Computed values

Compound  Symmetry  System  Method  Volume [Å³ per atom]  experiment
intermetallic CoGaAl  No. 131  under uniaxial strain of +2% in the [001] direction  DFT (r2SCAN)  14.7  -
tantalum gallium boride (Ta4GaB)  No. 124  -  DFT (PBEsol)  15.0  -
In2Ga2SSe3  Pm  -3.6% biaxial strain in the (001) plane  PET-OMAD-S+D3(BJ) (machine-learned potential)  23.0  -
ordered CsAl0.5Ga0.5C2O6  No. 2  -  SevenNet-0 (machine-learned potential)  14.1  -
hafnium zirconium vanadium selenide (Hf2ZrVSe8)  No. 12  -  rev-vdW-DF2  24.4  -
Rb2CrCl2Br2  No. 139  ISPIN = 1  DFT (PBEsol)  26.9  -
ordered Y2AuIn0.5Ga0.5  No. 166  -  MS0  23.9  -
intermetallic SrMgAg5  No. 119  -0.5% isotropic strain within the (001) plane  DFT (r2SCAN)  20.5  -
Cu2HfSSe2  No. 12  under uniaxial strain of +2.4% in the [010] direction  hybrid DFT (HSE06)  20.6  -
thulium copper germanide (TmCuGe)  No. 186  -  DFT (PBEsol)  18.3  -
intermetallic VIr2Zn  No. 123  -  DFT (r2SCAN)  13.8  -
SnSeO  P31  -  DFT (PBEsol)  24.5  -
AgCu2O4  Imma  -1.5% biaxial strain in the (010) plane  DFT (PBEsol)  12.3  -
Sn2CdO2I2  No. 12  -  vdW-DF3-opt2  24.8  -
tetragonal MoB  -  under an applied pressure of 4 GPa  DFT (PBEsol)  10.1  MoB (I41/amd) at ambient pressure: volume 10.23 Å³/atom (diffraction)
ordered Ta0.5Nb0.5P  No. 156  -  DFT (r2SCAN)  19.7  -